First-principles data

[GGA-PBE] MnP-type PdSi (Pnma): density of states within about 0.4 eV of the Fermi level = 0.290 states/eV per atom
[GGA-PBE] InGe (I-4m2): density of states within about 0.2 eV of the Fermi level = 0.485 states/eV per atom, mean Fermi velocity = 10.41 10⁵ m/s
[HSE06@PBE] ordered Ge0.1Si0.9 (I-4, tetragonal): calculated band gap = 1.12 eV
[r²SCAN] PbPt2Si (Pmc2_1, orthorhombic): density of states within about 0.2 eV of the Fermi level = 0.398 states/eV per atom
[r2SCAN+D3(BJ)] InS3Sc (P3m1, trigonal): energy of formation = -1.37 eV/atom
[WC] O8SiSn2W (R3m, rhombohedral), at 1 GPa: volume = 26.8 Å³/atom
[LDA] C4NbTa2V (Pmm2, orthorhombic), ε = -2.25% along [100], all other strain components zero: energy relative to the unstrained cell = 10.87 meV/atom, uniaxial stress, positive in tension = -14.96 GPa
[r²SCAN] ordered Na0.5Li0.5AuGe (Imm2, orthorhombic): longest distance from Li to its first shell of neighbours = 3.715 Å
[r²SCAN] Pb3Sr (Pm-3m, cubic), ε_biax = -3% in the (001) plane, all other strains zero (remark: doubtful): density of states within about 0.2 eV of the Fermi level = 0.393 states/eV per atom, mean Fermi velocity = 4.882 10⁵ m/s, energy relative to the unstrained cell = 15.93 meV/atom
[GGA-PBE] Si3Zr (I4/mmm, tetragonal) (remark: doubtful): mean Fermi velocity = 5.483 10⁵ m/s
[GGA-PBE] In3Ga3N4As2 (P3m1), +1% biaxial strain in the (10-10) plane, other dimensions held: calculated band gap = 0.00 eV
[SevenNet-0 (machine-learned potential)] AlAs3In5N3 (Cm, monoclinic), uniaxial [010] strain of +1.5%: volume = 20.8 Å³/atom
[PET-OMat-S+D3(BJ) (machine-learned potential)] ordered In0.5Ga0.5As0.25P0.25Sb0.5 (Pm, monoclinic): energy of formation = -0.10 eV/atom
[GGA-PBE] ordered MnSe0.5Te0.5 (P-4m2, tetragonal) (remark: not the ground state; doubtful: it includes the strain energy of another functional's geometry): energy of formation = -0.14 eV/atom
[rigid-ion Morse (force field)] rhombohedral BaO3Ti, uniaxial [1-100] strain of -3.6% (remark: doubtful): energy relative to the unstrained cell = 13.40 meV/atom, uniaxial stress, positive in tension = -9.406 GPa
[GGA-PBEsol] ordered Mg0.375Zn0.625Te (Pm, monoclinic): volume = 29.9 Å³/atom
[PET-MAD-S 1.6 (machine-learned potential)] InN6Sc2Y3 (Cm, monoclinic): volume = 13.2 Å³/atom
[MACE-MPA-0 (machine-learned potential)] Ge2Sb2SeTe4 (Cm): volume = 31.4 Å³/atom
[SevenNet-l3i5 (machine-learned potential)] ordered Sn0.125Ge0.125Si0.75 (P-42m, tetragonal): lowest optical phonon at the zone centre (negative if imaginary) = 97.07 cm⁻¹
[PW91] AgCuPt (P3m1, trigonal): energy of formation = -0.04 eV/atom
[HSE06@PBE] InGa3Se3S (P3m1), at 4.5 GPa: calculated band gap = 1.38 eV
[GGA-PBEsol] B2 AlNi (Pm-3m, cubic): density = 6.071 g/cm³, mean distance to the nearest neighbour = 2.478 Å, lattice constant a = 2.862 Å, mean distance from the Ni site to its 8 nearest neighbours = 2.478 Å; vs expt.: density = 5.9 g/cm³ (B2), a = 2.88 Å
[GGA-PBEsol] CoGe7Ni7Si (Cm, monoclinic), +0.75% isotropic strain within the (100) plane: volume = 13.0 Å³/atom
[vdW-DF2] NbSeTe (P-6m2, hexagonal): elastic constant C33 = 33.39 GPa, elastic constant C44 = 5.88 GPa
[GGA-PBE] B6Ni8Tb3 (Fmmm, orthorhombic): volume = 11.2 Å³/atom
[GGA-PBEsol] SnBiSbTe4, sheet, -1% biaxial strain in its plane (remark: doubtful): hole mass (harmonic mean over directions) = 0.179 m_e
[r²SCAN] K3NaLi4S4 (P-43m), on the lattice of NaAg3Li4S4: calculated smallest direct gap = 4.230 eV
[GGA-PBE] AuZn2 (I4/mmm, tetragonal): calculated band gap = 0.00 eV
[WC] ordered Ta0.5Nb0.5C (P4/mmm, tetragonal): volume = 11.1 Å³/atom
[GGA-PBE] AlB2-type B2Ta: volume = 9.2 Å³/atom; vs expt.: volume = 8.90 Å³/atom (diffraction)
[r²SCAN] InBSb2 (R3m), at 1.5 GPa: change in volume = -2.582 %
[GGA-PBE] N2NbRu (P4/mmm, tetragonal), at 12 GPa: lattice constant a = 3.067 Å, lattice constant c = 4.270 Å, density = 9.175 g/cm³, mean distance to the nearest neighbour = 2.135 Å, shortest distance from Ru to its first shell of neighbours = 2.135 Å, longest distance from Ru to its first shell of neighbours = 2.169 Å